Computed values

DFT-PBEsol gives Sc3CoAg2 (#123) (biaxial ε∥ = +0.75%, (001) plane) an atomic volume of 17.8 A^3/atom.

HSE06+D3(BJ) predicts that C5H3I2N (#42) has an atomic volume of 15.8 A^3/atom. In the lab, it shows a volume of 16.30 Å³/atom (148 K, diffraction).

AM05 predicts that CoPd2PtTe6 (#148) (P = 2 GPa) has an atomic volume of 21.8 A^3/atom.

DFT (LDA) predicts that CoNiCu4Al4 (#8) (P = 3 GPa) has an atomic volume of 12.2 A^3/atom.